Calculated properties

MoSeTe, neutral point defect Mo_{Se} in a sheet, 36 atoms per supercell | PBEsol | calculated widest band gap in the vicinity of the Fermi level 0.604 eV | calculated energy gap between occupied and unoccupied states 0.000 eV
TaVO5 (Pnma) | HSE06 | calculated widest band gap in the vicinity of the Fermi level 3.433 eV | calculated energy gap between occupied and unoccupied states 3.433 eV
Pb3Sn3S5Se (Cm), point defect Li_{Sn} (next to 4 S and 2 Se), 11.1% Li doping | LDA | calculated widest band gap in the vicinity of the Fermi level 0.261 eV | calculated energy gap between occupied and unoccupied states 0.000 eV
InAl2P2As (P3m1), point defect Ge_{P} (next to 4 Al), 1 of 8 replaced | PBEsol | calculated widest band gap in the vicinity of the Fermi level 0.694 eV | calculated energy gap between occupied and unoccupied states 0.000 eV
GeHf5N8 (Pm) | PBEsol | calculated widest band gap in the vicinity of the Fermi level 1.342 eV | calculated energy gap between occupied and unoccupied states 1.342 eV
GeHf3O8 (P-4m2), neutral point defect V_{Hf} (site 1 of 2), 24 atoms per supercell | PBEsol | calculated widest band gap in the vicinity of the Fermi level 3.692 eV | calculated energy gap between occupied and unoccupied states 0.021 eV
Na2ZnBr4 (Pnma), neutral point defect V_{Br} (site 1 of 3), 28 atoms per supercell | PBEsol | calculated widest band gap in the vicinity of the Fermi level 2.255 eV | calculated energy gap between occupied and unoccupied states 0.449 eV
Li2PtH4 (I4/mmm), point defect Ag_{Pt}, 1 of 4 replaced | PBE | calculated widest band gap in the vicinity of the Fermi level 0.923 eV | calculated energy gap between occupied and unoccupied states 0.000 eV
Y2TaNbO8 (C2) | mBJ | calculated widest band gap in the vicinity of the Fermi level 4.407 eV | calculated energy gap between occupied and unoccupied states 4.407 eV
BaZrO3 (I4/mcm), point defect Sb_{Zr}, 1 of 6 replaced | r2SCAN | calculated widest band gap in the vicinity of the Fermi level 2.563 eV | calculated energy gap between occupied and unoccupied states 0.000 eV; vs experiment: undoped BaZrO3 (Pm-3m): band gap 5.02 eV (powder, diffuse reflectance)
CuGaW2O8 (P2), point defect N_{O} (site 3 of 4), 12.5% N doping | PBE | calculated widest band gap in the vicinity of the Fermi level 1.341 eV | calculated energy gap between occupied and unoccupied states 1.341 eV
PbHgS2 (R3m) | HSE06@PBE | calculated widest band gap in the vicinity of the Fermi level 1.556 eV | calculated energy gap between occupied and unoccupied states 1.556 eV